crystal, space group, case, method, result, expt.
(001)-oriented CaPtP surface, P213, film thickness 9.3 Å, r2SCAN, specific surface energy 1.06 J/m^2, -
RuZnCd5, Immm, -, PBEsol, compression modulus 94 GPa, -
Mg3Y3Ir2Zn, P31m, "Zr substituting for Y, 1 in 9", r2SCAN, DOS within ~0.4 eV of EF 0.624 states/eV per atom, -
Ra2ScPtO6, Fm-3m, "neutral O interstitial, 40-atom cell, from the pure elements", r2SCAN, formation enthalpy 4.11 eV, -
CrPd3Cu3, -, "slab model of the (0001) surface, slab thickness of about 11 Å, indexed in the ordered cell, Cr atoms nearest the surface replaced with V", r2SCAN, net magnetization 0.50 Bohr magnetons per atom, -
Sc3PtGa5, P-62m, -, HSE06, DOS within ~0.2 eV of EF 0.184 states/eV per atom, -
face-centered cubic metallic rhodium, -, -, PBEsol, V/N 13.6 Å^3/atom, volume = 13.75 Å³/atom (diffraction)
(110)-oriented CaNiIn4 surface, Cmcm, film thickness 12.7 Å, LDA, DOS within ~0.2 eV of EF 0.489 states/eV per atom, -